First-principles data

Within PBEsol, Sr5Ga9 (R-3m) is found to have a density of states within about 0.4 eV of the Fermi level of 0.408 states/eV per atom. A H_i^0 center in Sr14CaMg (P4/mmm) (simulation box of 32 atoms) was studied in OFR2, where its density of states within about 0.4 eV of the Fermi level equals 1.234 states/eV per atom. An In_Nb center in NbAu2 (P6/mmm) (substitution level 1/9) was studied in r²SCAN, where its density of states within about 0.4 eV of the Fermi level equals 0.440 states/eV per atom. Within LDA, CaLaSe2 (I4_1/amd) is found to have a density of states within about 0.4 eV of the Fermi level of 0.341 states/eV per atom. A Vac_Al^0 center (next to 8 Al, 2 Cu and 2 Ta) in TaMoCuAl8 (Cm) (simulation box of 33 atoms) was studied in r²SCAN-L, where its density of states within about 0.4 eV of the Fermi level equals 0.323 states/eV per atom. PbGe3 (I-42d) was studied in PBEsol, where its density of states within about 0.4 eV of the Fermi level equals 0.113 states/eV per atom. Within r²SCAN+SOC, a Zn_Ga center (6-fold site) in LaNiGa3 (I4mm) (substitution level 1/15) is found to have a density of states within about 0.4 eV of the Fermi level of 0.494 states/eV per atom. Within r²SCAN+SOC, a Vac_Ca^0 center in BaCaGa2Si2 (P6_3/mmc) (simulation box of 36 atoms) is found to have a density of states within about 0.4 eV of the Fermi level of 0.321 states/eV per atom. Within PBEsol, a Mo_W^0 center (site 3 of 3) in TaW5Mo4 (P4/mmm) (simulation box of 40 atoms) is found to have a density of states within about 0.4 eV of the Fermi level of 0.526 states/eV per atom. Pd2Au3CuSn6 (C2/m) was studied in PBEsol, where its density of states within about 0.4 eV of the Fermi level equals 0.359 states/eV per atom. As measured, MnPd (CuAuI type, P4/mmm) has an ordered moment of 4.4 μB (for Mn, 298 K, neutron diffraction). Within AM05, B2 MnPd (Pm-3m) (remark: not the ground state) is found to have a density of states within about 0.4 eV of the Fermi level of 0.592 states/eV per atom, a spin polarisation near the Fermi level of -44.65 % and a largest spin moment on one atom of 3.876 μB. MgIn8Bi6 (R-3) was studied in r²SCAN, where its density of states within about 0.4 eV of the Fermi level equals 0.381 states/eV per atom. Within BEEF-vdW, Al substituting for Fe in Fe2GaSi (P4/mmm) (1 in 16) is found to have a density of states within about 0.4 eV of the Fermi level of 0.733 states/eV per atom and a largest spin moment on one atom of 0.002 μB. Within HSE06, Rh3Co (P6_3/mmc) is found to have a density of states within about 0.4 eV of the Fermi level of 0.669 states/eV per atom, a spin polarisation near the Fermi level of -20.75 % and a largest spin moment on one atom of 2.468 μB. An In_Pd center (site 1 of 3) in La2Pd4Ge3Si (P-4m2) (substitution level 1/16) was studied in HISS, where its density of states within about 0.4 eV of the Fermi level equals 0.335 states/eV per atom. BaRh2Si2 (P2_1/c) was studied in r²SCAN, where its density of states within about 0.4 eV of the Fermi level equals 0.309 states/eV per atom. Au substituting for Pd (site 2 of 4) in Pd9AgBi2 (P4/mmm) (1 in 18) was studied in HSE12, where its density of states within about 0.4 eV of the Fermi level equals 0.259 states/eV per atom. Within SOGGA, TiCrAs (P-62m) is found to have a density of states within about 0.4 eV of the Fermi level of 0.740 states/eV per atom. Within r²SCAN+SOC, a Nb_Ti center (next to 3 Se and 3 Te) in Ti2Pd3Te8Se2 (P3m1) (substitution level 1/6) is found to have a density of states within about 0.4 eV of the Fermi level of 0.568 states/eV per atom. A Vac_Nb^0 center in NbWMo2Si8 (P4/mmm) (simulation box of 48 atoms) was studied in r²SCAN, where its density of states within about 0.4 eV of the Fermi level equals 0.220 states/eV per atom. CrB-type TiB was studied in MS-PBEl, where its density of states within about 0.4 eV of the Fermi level equals 0.531 states/eV per atom. As measured, TaCo2Al (Fm-3m) has an ordered moment of 0.75 μB (for Co). Within optB88-vdW, TaCo2Al (Fm-3m) is found to have a density of states within about 0.4 eV of the Fermi level of 0.603 states/eV per atom, a spin polarisation near the Fermi level of -8.67 % and a largest spin moment on one atom of 0.905 μB. Zr substituting for Nb (14-fold site) in Ta2Nb2W7Mo (P3m1) (1 in 6) was studied in PBEsol, where its density of states within about 0.4 eV of the Fermi level equals 0.517 states/eV per atom. NbPtSi (Pnma) was studied in r²SCAN-L, where its density of states within about 0.4 eV of the Fermi level equals 0.563 states/eV per atom.